DFT results

* Ti2NiRh5 in Pbam: r2SCAN+DMFT at 600 K with a fixed double counting magnetic-ion contribution to the states at the poorer edge of the DMFT gap (0 if there is no gap or a wide band sets it) 0.00 %
* Cs₂LiVO₄ in Cmc2₁, #36: r2SCAN+rVV10 calculated band gap 4.41 eV; vs lab value: band gap = 3.7 eV (orthorhombic Cmc21, powder, UV-vis-NIR diffuse reflectance)
* PtCrO₄ in I4₁md, #109: HSE (remark: the magnetic order is undecided) maximum local moment m_max 1.81 μB, μ_0M_s 0.39 T, energy of the lowest non-ferromagnetic order relative to the ferromagnetic state 8 meV per magnetic atom
* Ca₃Si₈P₁₄ in P2₁/c, #14: derived from r2SCAN and from diffusion Monte Carlo on cohesion (with LDA's fixed nodes) DMC cohesive energy density 0.196 eV/Å³
* Sr₂GaTaO₆ in I4/m, #87: derived from the RPA on formation and cohesion (on r2SCAN's orbitals) RPA formation energy per O atom -5.11 eV
* NbO in Pm-3m: r²SCAN G 158 GPa, E-modulus 394 GPa
* LaAg2Bi2 in Cmcm, (131) surface: r2SCAN+rVV10 specific surface energy 0.87 J/m2
* Sb₂TeSe₂ in C2/m, #12, scheme: MBD-FI, parts: chains: HSE06 without dispersion (on r2SCAN+rVV10's structures) interchain Eb (HSE06, no vdW) 103 meV/Å